* KYbSiS4 (P21): LAK cell volume per atom 25 Å³/atom; vs observed: volume 24.10 Å³/atom (298 K, diffraction)
* ilmenite-type manganese titanate: HSE06+D3 (remark: D3 may have made this false; the highest polar mode's) TO(Γ) frequency 711 cm^-1
* cesium silver indium chloride double perovskite (Fm-3m, no. 225), using the r2SCAN-rVV10 relaxed structure: LC-ωPBE theoretical band-gap energy 7.5 eV
* hexagonal perovskite Ba₅Ta₄O₁₅: r2SCANh lattice parameter a 5.788 Å, length of lattice vector c 11.830 Å; vs observed: a = 5.789, c = 11.82 Å (298 K, powder X-ray diffraction)
* GaNb4S8 (F-43m): AM05 local spin moment on Nb 0.00 μ_B
* tetragonal spinel lithium zinc niobate (P4₃22, no. 95): revPBE+D3 formation energy from the elements -2.2 eV atom⁻¹
* RbBa2P5O15 (Pc): DFT (PBE) formation energy from the elements -2.5 eV atom⁻¹
* Tb3Fe5O12 (Ia-3d): revPBE bulk modulus B0 138 GPa
* rock-salt LaS (Fm-3m): vdW-DF2 bulk modulus B0 70 GPa; vs observed: bulk modulus 89 GPa
* AuI (P42/ncm): BEEF-vdW (remark: it relaxed far from the starting structure) lattice parameter a 5.114 Å, length of lattice vector c 12.883 Å; vs observed: a = 4.35 Å (AuI type, tetragonal)
* monoclinic cobalt diphosphide (CoP₂) (P2₁/c, no. 14): rev-vdW-DF2 lattice parameter a 5.533 Å, unit-cell edge length b 5.535 Å, length of lattice vector c 5.604 Å, angle between the a and c axes 114.47 degrees; vs observed: a = 5.55, b = 5.54, c = 5.61 Å (powder, on the paper's own axes)
* chalcopyrite copper aluminum disulfide: r2SCAN+rVV10 cohesive energy 4.48 eV atom⁻¹